DFT results

* rock salt LaS (Fm$\bar{3}$m): r2SCAN volume 25.6 Å³/atom; vs measured: volume = 25.08 Å³/atom (diffraction)
* rhombohedral ordered Ga$_{1.5}$Al$_{0.5}$O$_{3}$ (R3), biaxially strained by +2% in the (0001) plane, cell otherwise fixed: PBE energy relative to the unstrained cell 11.60 meV/atom, mean in-plane stress, positive in tension 9.700 GPa
* hexagonal Au$_{3}$Pd (P$\bar{6}$m2): r2SCAN+rVV10 volume 16.7 Å³/atom
* tetragonal Au$_{2}$LaSi$_{2}$ (I4/mmm): PBEsol density of states within about 0.2 eV of the Fermi level 0.280 states/eV per atom
* trigonal ordered Hf$_{0.8}$Zr$_{0.2}$Se$_{2}$ (P$\bar{3}$m1), -0.8% (0001) biaxial strain: rev-vdW-DF2 volume 24.9 Å³/atom
* hexagonal Ca$_{2}$H$_{3}$NO$_{6}$ (P$\bar{6}$2m): SevenNet-0 (machine-learned potential) volume 10.1 Å³/atom
* orthorhombic ordered In$_{0.5}$Al$_{0.5}$P$_{0.5}$As$_{0.5}$ (Pmm2), -1.5% (001) biaxial strain: PBEsol (remark: doubtful) mean electronic relative permittivity 10.54, long-wavelength refractive index (mean over directions) 3.247
* monoclinic SnPbAg$_{2}$S$_{4}$ (C2/m), -0.8% strain applied along the [100] axis: PBEsol volume 20.1 Å³/atom